Simulation summary

Crystal, Space group, System, Method, Remark, Result, experimental value
MgNScZr₂, P4/mmm, using the ScZr₂ZnN cell parameters, DFT-HSE06, without LO-TO splitting, highest Γ-point phonon frequency 591 cm^-1, -
Ag₃PS₄ (silver tetrathiophosphate), I4̄2m, -, TM, -, E_form -0.1 eV atom⁻¹, -
Cd₂O₆PY, R3̄, -, DFT-HSE06, -, computed minimum direct energy gap 3.614 eV, -
CdF₆Th, Fm3̄m, -, optB86b-vdW, doubtful: it includes the strain energy of another functional's geometry, E_form -3.4 eV atom⁻¹, -
pyrite-type SiO2, Pa-3, at 1.5 GPa, DFT-PBEsol, -, mean atomic volume 7 Å³ per atom, SiO2 (P3221) at ambient pressure: volume 12.55 Å³/atom (diffraction)
YScGa2N4, P4mm, on the lattice of YScIn2N4, LC-ωPBE, doubtful: this method may have relaxed the cell to another structure than the given one, computed band-gap energy 6.8 eV, -
AlBiS₃, P2₁/m, -, DFT-PBEsol, -, E_form -0.7 eV atom⁻¹, -
AsCs₂H₄P, Imm2, -, DFT (LDA), -, B_0 18 GPa, -
Fr₃STe, P6̄, -, DFT-PBEsol, -, mean atomic volume 47 Å³ per atom, -
Au₂In, Fd3̄m, -, DFT-PBEsol, -, softest optical mode frequency at q = 0 (negative if unstable) -58.68 cm^-1, -
AlP (aluminium phosphide), P4₂/mnm, uniaxially strained by +1.5% along [001], DFT-r2SCAN, -, "strain energy E_s 2.035 meV per atom; σ (uniaxial, tension positive) 2.023 GPa", -
Nb₃O₈W, Pm3̄m, uniaxially strained by +2.4% along [111], DFT-PBEsol, -, softest optical mode frequency at q = 0 (negative if unstable) -209.5 cm^-1, -
Ba₂CdS₃, Immm, -, DFT-PBEsol, -, mean atomic volume 28 Å³ per atom, Ba2CdS3 (Pnma): volume 27.77 Å³/atom (diffraction)
Br₆PdSe₂, P1̄, -, optB88-vdW, without LO-TO splitting, highest Γ-point phonon frequency 254 cm^-1, -
Ca₃Cd₄LaSi₄, C2/m, -, DFT-PBEsol, -, E_form -0.4 eV atom⁻¹, -
La₆OSTe₄, C2/m, -, PET-MAD-S 1.6 (machine-learned potential), without LO-TO splitting, highest Γ-point phonon frequency 241 cm^-1, -
Li₂Pt₃, P3̄m1, using the Pt₃Ag₂ cell parameters, DFT-PBEsol, -, bulk resistivity at room temperature 9 μΩ-cm, -
AgAlSe₂ (silver aluminium selenide), P6₃/mmc, -, DFT-HSE06, -, computed minimum direct energy gap 1.963 eV, "AgAlSe2 (I-42d): band gap 2.7 eV (powder, diffuse reflectance)"
Ga₄N₃P, Cm, -, DFT-HSE06, -, E_form -0.3 eV atom⁻¹, -
La2YF3Br6, C2/m, -, DD-r²SCANH, -, computed band-gap energy 6.3 eV, -
N₄NbTiZr₂, Pmm2, -, PET-OMat-S (machine-learned potential), -, B_0 250 GPa, -
Cl₄In₂RbTl, P2/m, +2.4% (010) biaxial strain, DFT-r2SCAN, -, strain energy E_s 2.973 meV per atom; average in-plane stress (σ_xx + σ_yy)/2 (tensile > 0) 0.576 GPa, -
GaO₃Sc, R32, -, DFT-r2SCAN, -, a 5.151 Å; cell length c 13.93 Å; density 5.065 g/cm^3; average distance from each atom to its closest neighbor 1.993 Å, -
Al₂MoTi₆W₃, I4mm, -, DFT-PBEsol, -, "speed of sound (longitudinal, polycrystalline) 5.299 km/s; polycrystalline transverse sound velocity 2.676 km/s; Debye temperature Θ_D from the average sound velocity 356.8 K", -
AsGaIn₃P₃, Pm, -, DFT-HSE06, -, a 5.844 Å; unit-cell parameter b 4.123 Å; cell length c 8.277 Å; density 4.846 g/cm^3; average distance from each atom to its closest neighbor 2.478 Å; cell angle beta (conventional cell) 90.07 deg, -
Ti2Nb2SeS, Imma, -, vdW-DF3-opt2, -, mean atomic volume 17 Å³ per atom, -
NiAs-type scandium monotelluride, -, uniaxially strained by +2% along [11̄00], DFT-PBEsol, doubtful, average electron speed at the Fermi level 3.018 10⁵ m/s, -
CuAl2-type In2Cu, I4/mcm, +1.5% shear strain between [001] and [100], DFT-HSE06, without LO-TO splitting, highest Γ-point phonon frequency 168 cm^-1, -
K2Cd2OSe2, C2/m, -1.5% biaxial strain in the (010) plane, r²SCAN+rVV10, -, mean atomic volume 24 Å³ per atom, -
Ir₄P₄S₃Te, R3, -, DFT-PBEsol, -, "speed of sound (longitudinal, polycrystalline) 6.063 km/s; polycrystalline transverse sound velocity 3.520 km/s; Debye temperature Θ_D from the average sound velocity 463.5 K", -
infinite-layer CaCuO₂, -, uniaxially strained by -1% along [100], DFT-HSE06, without LO-TO splitting, highest Γ-point phonon frequency 629 cm^-1, "CaCuO2 (infinite-layer, P4/mmm): highest zone-centre phonon 573 cm⁻¹ (film, 300 K, infrared reflectivity)"
CsLiSe₂Zn, I4̄m2, -, DFT (LDA), -, CBM effective mass 0.18 m_0, -